First-principles data

With r²SCAN+rVV10, we obtain for AgIrF6 (R-3) an atomic volume of 13.6 Å³/atom.
Calculations on FeCoB (Ima2) with DFT-PBE yield an atomic volume of 8.9 Å³/atom.
Calculations on LiCo7 (Im-3m) (double counting: fixed, kelvin: 600) with PBEsol+DMFT at 600 K with a fixed double counting yield a DMFT magnetic-ion character of the band-edge states (lesser of the two edge values, 0 if there is no gap or a broad band defines it) of 0.0 % and a mean long-time local moment on cobalt in dynamical mean-field theory of 1.1 Bohr magnetons.
With r²SCAN+U+rVV10, we obtain for CrCl3 (P63/mcm) a density ρ of 2.81 g/cm^3 and a ΔE vs. competing phases of 47 meV per atom. When CrCl3 (hexagonal) is measured, the density is 2.87 g/cm³ (298 K).
Calculations on Na2RaSiO4 (I-42m) with DFT-PBEsol yield a ΔH_f of -2.46 eV atom⁻¹.
With DFT-HSE06, we obtain for SrBeO2 (I-42d) a theoretical electronic band gap of 6.40 eV.
Calculations on MgSi(OH)6 (R3) with r²SCAN+rVV10 yield a theoretical direct band gap of 6.31 eV.
Calculations on γ-Pb3V2O8 with DFT-r2SCAN yield an atomic volume of 14.5 Å³/atom. Experiment gives it a volume of 16.27 Å³/atom (diffraction).